[SCAN] silver lanthanum iodide (AgLaI4) [No. 26] (remark: doubtful: it includes the strain energy of another functional's geometry): formation energy per atom = -1.31 eV per atom
[SevenNet-0 (machine-learned potential)] NbRuCoAl [P4mm], -0.8% biaxial strain in the (001) plane (remark: doubtful: it relaxed to a cell whose proportions differ from the given one's by over 8%): strain-induced change in total energy = 0.654 meV atom⁻¹, mean in-plane stress σ∥ (positive = tensile) = -0.943 GPa
[optB88-vdW] BiSbS3 [No. 5], +2% biaxial strain in the (001) plane: computed band-gap energy = 0.88 eV
[r²SCAN] tantalum tungsten carbide (Ta5W2C7) [No. 166], +2.25% biaxial strain in the (0001) plane, other dimensions held (remark: doubtful): strain-induced change in total energy = 26.67 meV atom⁻¹
[PBEsol+D3] strontium magnesium selenide (SrMgSe2) [No. 166]: bulk modulus K = 56 GPa
[r2SCAN+D3(BJ)] InGaPAs [No. 160], +1% biaxial strain in the (0001) plane, other dimensions held: computed band-gap energy = 0.31 eV
[r2SCAN+D3(BJ)] beta-mercurous molybdate: volume per atom = 17.6 Å³ per atom
[PW91] hafnium titanium silicide (HfTiSi4) [No. 38], +3% biaxial strain in the (001) plane: D(E) averaged from about 0.2 eV below to about 0.2 eV above EF = 0.303 states/eV per atom, strain-induced change in total energy = 24.30 meV atom⁻¹, mean in-plane stress σ∥ (positive = tensile) = 7.843 GPa
[PBE+D3(BJ)] InSbS3 [No. 12]: me* = 0.36 mₑ
[PET-OMat-S (machine-learned potential)] Sn5SSe2Te2 [No. 8]: frequency of the lowest Γ-point optical mode (negative values denote imaginary frequencies) = 35.82 cm-1
[GGA-PBEsol] HfGeN2 [No. 123]: ρ = 10.04 g/cc, average distance from each atom to its closest neighbor = 2.249 Å, a-axis lattice constant = 3.181 Å, lattice constant c = 4.563 Å, mean bond length between the Ge site and its 6 nearest neighbours = 2.260 Å
[GGA-PBE] InGaB2N4 [No. 111]: frequency of the lowest Γ-point optical mode (negative values denote imaginary frequencies) = 174.8 cm-1, orientationally averaged electronic relative permittivity εr,∞ = 6.481
[GGA-PBE] calcium zirconium hafnium oxide (Ca2ZrHfO6) [No. 225], on the lattice of Sr2ZrHfO6: orientationally averaged effective hole mass (harmonic average) = 1.278 mₑ
[MACE-MPA-0 (machine-learned potential)] yttrium scandium titanium oxide (Y2ScTiO6) [No. 87]: volume per atom = 12.1 Å³ per atom
[GGA-PBE] magnesium cadmium selenide (MgCdSe2) [No. 156], on the lattice of MgZnSe2: computed direct band gap = 1.600 eV
[GGA-PBE] Mo2C [Pbcn], +2% biaxial strain in the (001) plane: volume per atom = 12.8 Å³ per atom
[GGA-PBE] body-centered cubic titanium, at 10 GPa: a-axis lattice constant = 3.167 Å, ρ = 5.003 g/cc, average distance from each atom to its closest neighbor = 2.743 Å, minimum first-shell distance around Ti = 2.743 Å, longest Ti bond length in the first coordination shell = 2.743 Å, change in cell volume = -7.849 %; vs experiment: Ti (β (bcc), Im-3m) at ambient pressure: density = 4.35 g/cm³; Ti (β, Im-3m) at ambient pressure: a = 3.307 Å
[r²SCAN] tantalum antimonide (Ta3Sb2) [No. 166]: D(E) averaged from about 0.2 eV below to about 0.2 eV above EF = 0.539 states/eV per atom
[GGA-PBEsol] WTe2 (tungsten telluride), 2D form: E_vac − E_CBM = 3.55 eV
[GGA-PBE] rock-salt titanium monocarbide [No. 225], +2% uniaxial strain along [001]: volume per atom = 10.3 Å³ per atom; vs experiment: unstrained TiC (Fm-3m): volume = 10.13 Å³/atom (diffraction)
[LDA] Mn2GaAl intermetallic [No. 47], spins alternating (010) planes (remark: doubtful: it includes the strain energy of another functional's geometry): E − EFM (FM-initialized reference) = 12.95 meV per Mn atom
[PET-OMat-S (machine-learned potential)] indium gallium nitride (InGaN2) [No. 31], -1% biaxial strain in the (001) plane: volume per atom = 13.6 Å³ per atom
[WC] CoNi3 intermetallic [No. 139], +3% uniaxial strain along [001]: D(E) averaged from about 0.2 eV below to about 0.2 eV above EF = 1.259 states/eV per atom, avg. Fermi velocity vF = 2.660 10⁵ m/s, spin polarization near EF = -74.29 %, highest spin magnetic moment among all atomic sites = 1.689 μB; vs experiment: unstrained CoNi3 (alloy, Fm-3m): ordered moment = 1.9 μB (for Co, neutron diffuse scattering)
[HSE] titanium tin sulfide (TiSnS4) [No. 156], +2% biaxial strain in the (0001) plane: computed band-gap energy = 1.04 eV